First-principles data

With LDA, we obtain for BaCu2AsP in I4mm a volume of 18.6 Å3/atom.
With PET-OMAD-S (machine-learned potential), we obtain for InGaZnO4 in R3m (+4.5% shear strain between [0001] and [11-20]) an E_strain of 4.383 meV/atom and a σ_shear of 2.706 GPa.
Calculations on BaMoS4 in I41/a with PET-OMAD-S (machine-learned potential) yield a volume of 27.1 Å3/atom.
Calculations on MnNi3Ga2 in P-3m1 (biaxially strained by +0.75% in the (0001) plane) with r²SCAN yield a density of states N(E) averaged over approximately EF ± 0.2 eV of 0.590 states/eV per atom, a spin polarisation of the electronic states near the Fermi level of -29.71 %, a maximum spin magnetic moment on a single atom of 3.823 Bohr magnetons, an E_strain of 1.528 meV/atom and a mean biaxial stress (tension positive) of 2.591 GPa.
Calculations on silver indium disulfide in C2/m with GGA-PBEsol (remark: doubtful: it relaxed to a cell whose proportions differ from the given one's by over 8%) yield a static relative permittivity of 10.9.
With GGA-PBEsol, we obtain for scandium orthoniobate in Pnc2 a Debye temperature (elastic) of 544.7 K.
Calculations on Cr3Si-type Mo3Pt with GGA-PBEsol yield a density of states N(E) averaged over approximately EF ± 0.4 eV of 1.000 states/eV per atom, a shear modulus (VRH average) of 93.94 GPa, a VRH Young's modulus of 254.5 GPa, a c11 of 531.4 GPa, a c12 of 171.5 GPa and a c44 of 58.88 GPa.
With HSE06, we obtain for BaAu2P4 in Fddd (biaxially strained by -1% in the (010) plane) an a of 6.338 angstrom, a cell length b of 9.220 angstrom, a c of 22.26 angstrom, a mass density of 6.691 g/cm3, a nearest-neighbor distance averaged over all atoms of 2.414 angstrom and a shortest center-to-vertex distance in the Au coordination polyhedron of 2.359 angstrom. Experimentally, BaAu2P4 (Fddd) has a = 6.517, b = 8.867, c = 21.844 Å (293 K, diffraction, on the paper's own axes).